Calculated properties

| crystal | space group | case | theory | result | observed |
|---|---|---|---|---|---|
| AuGa | Pnma, No. 62 | - | DFT (PBE) | lattice parameter along the a axis 6.180 Å; b 3.716 Å; c 6.454 Å; crystal density 11.95 g/cm^3; mean distance to the closest neighbouring atom 2.649 Å; shortest interatomic distance 2.649 Å | a = 6.267, b = 3.421, c = 6.397 Å (diffraction, on the paper's own axes) |
| TaSi2 | P3112, No. 151 | substitutional Nb on the Ta site (Nb_Ta), 1 in 9 | DFT (PBEsol) | lattice parameter along the a axis 4.763 Å; c 6.562 Å; mean distance between the dopant and its 10 nearest neighbours 2.688 Å; change in average atomic volume 0.043 % | - |